Computed values

Calculations on Ga₃AlN₄ [P3m1] (+0.8% [0001] uniaxial strain) with GGA-PBEsol yield an average volume per atom of 11.2 Å³ per atom.

Calculations on InAl₃P₂As₂ [P3m1] with PET-OMAD-S (machine-learned potential) yield an average volume per atom of 22.8 Å³ per atom.

Calculations on VWO₅ [I4mm] (under 7.5 GPa pressure) with GGA-PBE yield an average volume per atom of 16.0 Å³ per atom.

Calculations on SbBN₂ [R3m] with r²SCAN yield an average volume per atom of 10.6 Å³ per atom.

With MACE-MPA-0 (machine-learned potential), we obtain for Mg₂CdZnTe₄ [Cm] an average volume per atom of 34.0 Å³ per atom.

Calculations on AuCu₂Sn [P-6m2] with GGA-PBEsol yield an average volume per atom of 17.3 Å³ per atom.

Calculations on Pd [Im-3m] with SevenNet-l3i5 (machine-learned potential) yield an average volume per atom of 15.6 Å³ per atom. As measured, Pd (Fm-3m) has a volume of 14.71 Å³/atom (diffraction).

Calculations on Ni2PBr [P-6m2] with GGA-PBE yield an average volume per atom of 15.6 Å³ per atom.